{"formula": "monoclinic Li2MnSiO4", "sg": "#8", "xc": "r2SCAN+U", "density [g/cm³]": 3.15}
{"formula": "monoclinic Na2CdS2", "sg": "#14", "xc": "r²SCAN", "energy of formation [eV/atom]": -1.1}
{"formula": "rhombohedral InSnI3", "sg": "#161", "xc": "HSE06", "computed band gap [eV]": 1.7}
{"formula": "hexagonal RbCdBi", "sg": "#194", "xc": "r²SCAN", "density [g/cm³]": 5.62, "energy above competing phases [meV/atom]": -79, "cohesive energy [eV/atom]": 1.79}
{"formula": "tetragonal SrNiRuAs2", "sg": "#129", "xc": "r²SCAN", "energy of formation [eV/atom]": -0.7}
{"formula": "tetragonal ZnP2O6", "sg": "#121", "case": "NSP calculation", "xc": "r²SCAN", "energy of formation [eV/atom]": -2.2, "experimental value": "ZnP2O6 (phase not stated): formation enthalpy = -497.9 kcal/mol (single crystal, 298.15 K)"}
{"formula": "orthorhombic HfV2", "sg": "#74", "xc": "PBE", "density [g/cm³]": 9.49, "cohesive energy [eV/atom]": 5.69, "states at Fermi level [per eV per atom]": 2.40, "experimental value": "HfV2 (Laves C15, Fd-3m): density = 9.3 g/cm³"}
{"formula": "orthorhombic CuHgSeCl", "sg": "#55", "xc": "PBE", "volume [Å³/atom]": 26, "experimental value": "volume = 23.54 Å³/atom (diffraction)"}